{"formula": "BiSbSe₂Te", "sg": "P2₁/m", "case": "at p = 1 GPa", "xc": "HSE06+D3(BJ)", "remark": "without LO-TO splitting", "highest-frequency Γ mode without LO–TO splitting [cm^-1]": 199, "experimental value": "BiSbSe2Te (alloy, R-3m) at ambient pressure: highest zone-centre phonon 186.6 cm⁻¹ (5 K, Raman)"}